Calculated properties

With r2SCAN+rVV10, we obtain for LaIr2B2 (Fddd) an E_form of -0.83 eV/atom.
Calculations on InNiSb (F-43m) with LDA (VWN) yield a calculated E_g of 0.00 eV.
Calculations on NaRhSe2 (R3m) with WC yield a directionally averaged hole effective mass (harmonic mean) of 1.556 mₑ.
Calculations on Ti2Cr (Cmcm) (8 GPa) with LDA (VWN) yield a density of states within about 0.2 eV of the Fermi energy of 1.369 states/eV per atom.
Calculations on CsCl (P63/mmc) with r2SCAN yield a relative permittivity ε_r (electronic contribution, averaged over directions) of 2.334, a long-wavelength index of refraction (isotropic average) of 1.528 and a birefringence Δn (n_e − n_o) of 0.024. In the lab, CsCl (Pm-3m) shows a refractive index of 1.6418 (at 589 nm). In the lab, CsCl (phase not stated) shows an electronic permittivity of 2.6 (from n squared).
Calculations on TiSi6C7 (R3m) with PBEsol yield an ε_s of 13.3.
With HSE06, we obtain for ordered CsBr0.75I0.25 (Cmmm) a calculated E_g of 5.01 eV.
Calculations on Cu2ZrAs2 (P-3m1) with PBEsol yield a density of states within about 0.2 eV of the Fermi energy of 0.171 states/eV per atom, a modulus of rigidity (Hill average) of 36.02 GPa, a Hill-averaged Young's modulus of 98.60 GPa, an elastic constant C11 of 208.9 GPa, an elastic constant C12 of 82.77 GPa and an elastic constant C13 of 88.49 GPa.
Calculations on Ga3AlP2Sb2 (Cmm2) (+1.5% uniaxial strain along [001]) with rVV10+SOC yield a wavenumber of the lowest-lying optical phonon at the Brillouin zone centre (negative if imaginary) of 63.43 cm-1.
With HSE06, we obtain for In3SeS (P2/m) an E_form of -0.41 eV/atom.
Calculations on ordered Zn1.5Hg0.5WO4 (P1) (under uniaxial strain of +1.2% in the [001] direction) with r2SCAN yield a maximum first-shell bond length around mercury of 2.430 Å and an avg. transverse strain ε_T of -0.286 %.
With r2SCAN, we obtain for L21 MnPd2In (10 GPa) a wavenumber of the lowest-lying optical phonon at the Brillouin zone centre (negative if imaginary) of 137.7 cm-1.
Calculations on VRh2Pt (Ama2) with PBEsol yield a wavenumber of the lowest-lying optical phonon at the Brillouin zone centre (negative if imaginary) of 81.19 cm-1, a dimensionless electron–phonon coupling λ_el-ph of 0.393 and an electronic MFP λ_e (T = 300 K) of 5.177 nm.
With BEEF-vdW, we obtain for MgHfRuPt (F-43m) a density of states within about 0.2 eV of the Fermi energy of 0.183 states/eV per atom and a ⟨v_F⟩ of 4.303 10⁵ m/s.
Calculations on xenotime-type GdAsO4 (under +1.12% shear between [110] and [001]) with r2SCAN yield a largest on-site spin moment of 6.936 Bohr magnetons, an E(ε) − E(0) of 0.310 meV per atom and a shear stress of 0.653 GPa.
Calculations on ZrNbSe4 (I-4m2) (under uniaxial strain of -1% in the [001] direction) with LDA yield a density of states within about 0.2 eV of the Fermi energy of 0.369 states/eV per atom, an E(ε) − E(0) of 0.581 meV per atom and a uniaxial stress (tension positive) of -0.782 GPa.
With PBEsol, we obtain for Au3PtGa4 (P4/mmm) (remark: without LO-TO splitting) a highest Γ-point phonon frequency of 197 cm-1.
With r2SCAN, we obtain for Ba2IrCu (R3m) ((0001) plane strained biaxially by +1.5%, remaining dimensions unchanged) (remark: without LO-TO splitting) a highest Γ-point phonon frequency of 166 cm-1.
Calculations on RuRh2Zn (I-4m2) with LAK (remark: doubtful: it includes the strain energy of another functional's geometry) yield an E_form of -0.05 eV/atom.
With HSE06, we obtain for TiMnRhSi (F-43m) (remark: without LO-TO splitting) a highest Γ-point phonon frequency of 317 cm-1.
With PBEsol, we obtain for BeZn5S6 (P3m1) a calculated E_g of 2.40 eV.
With r2SCAN, we obtain for Ba2SrSc (P4mm) a density of states within about 0.2 eV of the Fermi energy of 1.461 states/eV per atom, a ⟨v_F⟩ of 1.958 10⁵ m/s, a direction-averaged ω_p of 1.902 eV, an ab-plane unscreened plasma frequency of 1.977 eV, an ω_p ∥ c of 1.742 eV and a product of resistivity and electron mean free path, averaged over directions of 32.24 10⁻¹⁶ Ω m².
With LDA, we obtain for RuCo3Al4 (P4/mmm) an E_form of -0.65 eV/atom.
Calculations on Rb2V2Br5Cl (Amm2) with PBEsol+DMFT (remark: not the ground state) yield a largest local d moment surviving at long times in the paramagnet of 2.965 Bohr magnetons and a maximum short-time (τ = 0) d-shell moment of 3.048 Bohr magnetons.
With r2SCAN, we obtain for BaAg2P4 (Fddd) a volume of 23.1 A^3/atom.
With vdW-DF3-opt1, we obtain for Ti4PAsBiSb (P2/m) a volume of 18.8 A^3/atom.
Calculations on MgGeO3 ilmenite (+3% biaxial strain parallel to (10-10)) with ωB97X yield a calculated E_g of 10.66 eV. Measurements on unstrained MgGeO3 (Pbca) find an optical gap of 5.68 eV (polycrystal, 295 K, diffuse reflectance).
Calculations on ordered BeZn0.5Hg0.5S2 (P-42m) with PBEsol yield a volume of 17.8 A^3/atom.
Calculations on Ti2VGe2Si4 (C222) with MACE-MPA-0 (machine-learned potential) yield a compression modulus of 157 GPa.
Calculations on AlTeS (Cmcm) (4.5 GPa) with r2SCAN (remark: without LO-TO splitting) yield a highest Γ-point phonon frequency of 383 cm-1.
Calculations on CsRbCdBe2O4 (Cm) with r2SCAN yield a wavenumber of the lowest-lying optical phonon at the Brillouin zone centre (negative if imaginary) of -80.75 cm-1, a relative permittivity ε_r (electronic contribution, averaged over directions) of 3.484 and a long-wavelength index of refraction (isotropic average) of 1.866.
With r2SCAN, we obtain for Nb2W2MoC5 (P3m1) a density of states within about 0.2 eV of the Fermi energy of 0.407 states/eV per atom.